formula; space group; system; measured; method; result
AgInO2; P3m1; at 4 GPa; AgInO2 (R-3m) at ambient pressure: volume 14.63 Å³/atom (diffraction); PET-MAD-S 1.6 (machine-learned potential); volume 15.5 Å³ per atom
Sb2Se5; Fdd2; -; -; HSE03; calculated minimum direct band gap 1.838 eV